Hf2ZrGeO8 (R3m, #160) was studied in PET-OMat-S (machine-learned potential), where its V/N equals 11 Å3/atom.
Within PET-OMat-S (machine-learned potential), TaOsAgZn (P4mm, #99) (under 8 GPa pressure) is found to have a V/N of 15 Å3/atom.
Within rev-vdW-DF2, SiWO5 (Pm, #6) (under biaxial strain of +1.5% in the (001) plane) is found to have a V/N of 13 Å3/atom.
GaInN2 (P-4m2, #115) was studied in r2SCAN meta-GGA, where its V/N equals 13 Å3/atom.
CoNi2Si6 (Immm) (at 10 GPa) was studied in GFN1-xTB (tight binding), where its V/N equals 13 Å3/atom.
RuFe3Sn4 (R3) was studied in DFT (PBEsol), where its V/N equals 16 Å3/atom.
Within DFT-LDA, AlB2N3 (Cm, #8) (under 3 GPa pressure) is found to have a V/N of 9 Å3/atom.
As measured, V3Pb (Pm-3n) has a volume of 15.04 Å³/atom (diffraction). A15 V3Pb was studied in DFT-LDA, where its V/N equals 15 Å3/atom.
Ti2WVSi4 (Pmmm, #47) was studied in r2SCAN meta-GGA, where its V/N equals 14 Å3/atom.
Within MACE-MPA-0+D3(BJ) (machine-learned potential), BiAlO3 (R3m) is found to have a V/N of 11 Å3/atom.
ZrTaNbN3 (Imm2, #44) (under biaxial strain of -1.2% in the (001) plane) was studied in PET-OMAD-S (machine-learned potential), where its V/N equals 11 Å3/atom.
Within PET-OMAD-S (machine-learned potential), ZrNb7N8 (C2/m, #12) (under biaxial strain of +1% in the (010) plane) is found to have a V/N of 11 Å3/atom.
When unstrained Ta2O5 (Pmmm) is measured, the volume is 12.73 Å³/atom (diffraction). Ta2O5 (Pmmn, #59) (under biaxial strain of -1% in the (001) plane) was studied in CHGNet 0.3.0 (machine-learned potential), where its V/N equals 14 Å3/atom.
YAlN2 (P4/mmm, #123) was studied in rVV10, where its V/N equals 12 Å3/atom.
Within rigid-ion Morse (force field), MgZnO2 (R3m, #160) (under biaxial strain of +1.6% in the (0001) plane) is found to have a V/N of 12 Å3/atom.
Within DFT (PBE), Fe6SnAs (P-6m2, #187) (under biaxial strain of -2% in the (0001) plane) is found to have a V/N of 13 Å3/atom.
When GaAs (F-43m) is measured, the volume is 22.59 Å³/atom (diffraction). rock-salt GaAs (Fm-3m, #225) was studied in r2SCAN meta-GGA, where its V/N equals 19 Å3/atom.
AlP5N6 (P-6m2) was studied in PBE+D3(BJ), where its V/N equals 13 Å3/atom.
Within DFT (PBE), Ba2Zr2N3F3 (P4mm) (-1.5% biaxial strain in the (001) plane) is found to have a V/N of 17 Å3/atom.
Within PET-OMat-S (machine-learned potential), Bi2MnFeO6 (R3, #146) is found to have a V/N of 13 Å3/atom.
Within GFN1-xTB (tight binding), NaAg3Cl4 (P-43m, #215) is found to have a V/N of 27 Å3/atom.
Pt2NiGe2 (Amm2, #38) (under 5 GPa pressure) was studied in DFT (PBEsol), where its V/N equals 15 Å3/atom.
InLiH2F2 (R3m) (at 4 GPa) was studied in PET-OMAD-S (machine-learned potential), where its V/N equals 10 Å3/atom.
In the lab, unstrained AlAs (F-43m) shows a volume of 22.67 Å³/atom (diffraction). wurtzite AlAs (uniaxial strain ∥ [11-20]: -2.4%) was studied in DFT (PBEsol), where its V/N equals 23 Å3/atom.
MgZnSeTe (Pmm2, #25) was studied in DFT-LDA, where its V/N equals 27 Å3/atom.
In4PAs2Sb (Pm) was studied in DFT (PBEsol), where its V/N equals 30 Å3/atom.
SnTiC2 (R-3m, #166) (under 1.5 GPa pressure) was studied in DFT (PBEsol), where its V/N equals 12 Å3/atom.
Within DFT-LDA, MnCo2Ge (Fm-3m) is found to have a V/N of 11 Å3/atom.
Within DFT (PBEsol), Mo2CuNiAl8 (P4/mmm, #123) (under biaxial strain of -3.6% in the (100) plane) is found to have a V/N of 17 Å3/atom.
HfNiGe5 (P4/mmm, #123) was studied in DFT (PBE), where its V/N equals 18 Å3/atom.
CoNiO2 (P2/m, #10) (under biaxial strain of -1.2% in the (001) plane) was studied in rigid-ion Morse (force field) (remark: doubtful: it relaxed to a cell whose proportions differ from the given one's by over 8%), where its V/N equals 9 Å3/atom.
AuCuSn2 (R-3, #148) was studied in PW91, where its V/N equals 22 Å3/atom.